FeZrCl$_6$ in C2/c / r2SCAN+U+rVV10 (remark: the magnetic order is undecided) / highest magnetic moment on any atom: 3.61 μB / magnetization: 0.00 T / E(lowest non-FM order) − E(FM): 0.0 meV per magnetic atom
K$_3$Cu$_2$O$_4$ in Cmcm / HSE06 / highest magnetic moment on any atom: 0.68 μB / magnetization: 0.00 T / E(lowest non-FM order) − E(FM): -6 meV per magnetic atom
GdNi3B2 in P6/mmm / r²SCAN / highest magnetic moment on any atom: 7.12 μB / magnetization: 1.36 T / magnitude of the spin polarization at the Fermi level: 32 % / E(lowest non-FM order) − E(FM): 17 meV per magnetic atom
LiMnFeO$_4$ in Imma / GGA-PBE / highest magnetic moment on any atom: 3.30 μB / magnetization: 0.34 T / E(lowest non-FM order) − E(FM): -268 meV per magnetic atom
BaTiFeH$_6$ in P$\bar{6}$m2 / r²SCAN (remark: the magnetic order is undecided) / highest magnetic moment on any atom: 2.46 μB / magnetization: 0.00 T / magnitude of the spin polarization at the Fermi level: 0.0 % / E(lowest non-FM order) − E(FM): -4 meV per magnetic atom
K$_2$Ni$_2$F$_9$ in P1 / r2SCAN+U / highest magnetic moment on any atom: 0.88 μB / magnetization: 0.06 T / E(lowest non-FM order) − E(FM): 8 meV per magnetic atom
SrCuO$_2$ in Cmcm / r²SCAN / highest magnetic moment on any atom: 0.50 μB / magnetization: 0.00 T / E(lowest non-FM order) − E(FM): -87 meV per magnetic atom
PrNiTeO$_6$ in P2$_1$/c / r²SCAN (remark: 4f moments left out; the magnetic order is undecided) / highest magnetic moment on any atom: 0.84 μB / magnetization: 0.00 T / E(lowest non-FM order) − E(FM): -1 meV per magnetic atom
CuFe$_2$O$_4$ in R3m / r2SCAN+U / highest magnetic moment on any atom: 3.95 μB / magnetization: 0.94 T / magnitude of the spin polarization at the Fermi level: 100 % / E(lowest non-FM order) − E(FM): -98 meV per magnetic atom [lab value: CuFe2O4 (tetragonal spinel, I41/amd): saturation magnetisation = 0.17 T]
Dy2Tl in P63/mmc / GGA-PBE (remark: 4f moments left out) / highest magnetic moment on any atom: 0.17 μB / magnetization: 0.07 T / magnitude of the spin polarization at the Fermi level: 38 % / E(lowest non-FM order) − E(FM): 4 meV per magnetic atom
Ce$_3$Ni$_2$Sn$_7$ in Cmmm / r²SCAN (remark: the magnetic order is undecided) / highest magnetic moment on any atom: 1.05 μB / magnetization: 0.03 T / magnitude of the spin polarization at the Fermi level: 14 %
EuICl in Pnma / r2SCAN+rVV10 / highest magnetic moment on any atom: 6.89 μB / magnetization: 0.92 T / E(lowest non-FM order) − E(FM): 2 meV per magnetic atom
Li$_2$AgCuF$_6$ in R$\bar{3}$ / HSE06 / highest magnetic moment on any atom: 1.26 μB / magnetization: 0.00 T / E(lowest non-FM order) − E(FM): -3 meV per magnetic atom
YNi$_4$Pd in F$\bar{4}$3m / r²SCAN / highest magnetic moment on any atom: 0.54 μB / magnetization: 0.28 T / magnitude of the spin polarization at the Fermi level: 55 % / E(lowest non-FM order) − E(FM): 13 meV per magnetic atom
MnAl$_2$Te$_4$ in I$\bar{4}$ / r²SCAN / highest magnetic moment on any atom: 4.41 μB / magnetization: 0.00 T / E(lowest non-FM order) − E(FM): -2 meV per magnetic atom
KCuGaF$_6$ in P4/nmm / r²SCAN / highest magnetic moment on any atom: 0.72 μB / magnetization: 0.00 T / E(lowest non-FM order) − E(FM): -113 meV per magnetic atom
Ta3VC4 in R-3m / r²SCAN / highest magnetic moment on any atom: 0.67 μB / magnetization: 0.00 T / magnitude of the spin polarization at the Fermi level: 0.0 % / E(lowest non-FM order) − E(FM): -20 meV per magnetic atom
TlCrF$_3$ in P3$_1$21 / r2SCAN+U+rVV10 / highest magnetic moment on any atom: 3.10 μB / magnetization: 0.62 T / E(lowest non-FM order) − E(FM): 12.9 meV per magnetic atom
Ti$_4$MoCu in P4/mmm / r²SCAN (remark: the magnetic order is undecided) / highest magnetic moment on any atom: 0.29 μB / magnetization: 0.13 T / magnitude of the spin polarization at the Fermi level: 14 % / E(lowest non-FM order) − E(FM): 0.0 meV per magnetic atom
YFe$_2$S$_4$ in P$\bar{1}$ / r²SCAN / highest magnetic moment on any atom: 3.51 μB / magnetization: 0.00 T / E(lowest non-FM order) − E(FM): -113 meV per magnetic atom
ZnCoS2 in P3m1 / r²SCAN / highest magnetic moment on any atom: 2.29 μB / magnetization: 0.00 T / E(lowest non-FM order) − E(FM): -118 meV per magnetic atom
Ca$_2$MnAs$_2$ in Cmc2$_1$ / r²SCAN / highest magnetic moment on any atom: 4.04 μB / magnetization: 0.00 T / E(lowest non-FM order) − E(FM): -113.3 meV per magnetic atom
rock salt EuTe / r²SCAN / highest magnetic moment on any atom: 6.90 μB / magnetization: 1.16 T / magnitude of the spin polarization at the Fermi level: 100 % / E(lowest non-FM order) − E(FM): 8 meV per magnetic atom [lab value: ordered moment = 6.94 μB (NaCl type, for Eu, extrapolated to 0 K)]
tetragonal Heusler Rh$_2$MnSb / r²SCAN / highest magnetic moment on any atom: 3.97 μB / magnetization: 0.85 T / magnitude of the spin polarization at the Fermi level: 5 %
Zn2MnCr3O8 in P2/c / r2SCANh / highest magnetic moment on any atom: 3.29 μB / magnetization: 0.00 T / E(lowest non-FM order) − E(FM): -33 meV per magnetic atom
rhombohedral VI$_3$ in R$\bar{3}$ / r2SCAN+rVV10 / highest magnetic moment on any atom: 1.98 μB / magnetization: 0.00 T [lab value: saturation moment per atom = 0.3 μB (magnetization)]
Cs$_6$Fe$_4$O$_9$ in P1 / r2SCAN+rVV10 / highest magnetic moment on any atom: 3.47 μB / magnetization: 0.00 T / E(lowest non-FM order) − E(FM): -405 meV per magnetic atom
Mn$_3$Ru in Cmcm / r²SCAN / highest magnetic moment on any atom: 3.65 μB / magnetization: 0.82 T / magnitude of the spin polarization at the Fermi level: 21 %
Ti$_3$CrC$_4$ in Pm$\bar{3}$m / r²SCAN / highest magnetic moment on any atom: 1.80 μB / magnetization: 0.00 T / magnitude of the spin polarization at the Fermi level: 0.0 % / E(lowest non-FM order) − E(FM): -182 meV per magnetic atom
TcMnP$_2$ in Pmn2$_1$ / r²SCAN / highest magnetic moment on any atom: 2.65 μB / magnetization: 0.51 T / magnitude of the spin polarization at the Fermi level: 29 % / E(lowest non-FM order) − E(FM): 29 meV per magnetic atom
Co5Pd13Sn2 in P4/mmm / GGA-PBE / highest magnetic moment on any atom: 2.07 μB / magnetization: 0.49 T / magnitude of the spin polarization at the Fermi level: 76 % / E(lowest non-FM order) − E(FM): 1 meV per magnetic atom
Co(OH)$_2$ in P2$_1$2$_1$2$_1$ / r²SCAN / highest magnetic moment on any atom: 2.41 μB / magnetization: 0.00 T / E(lowest non-FM order) − E(FM): -47 meV per magnetic atom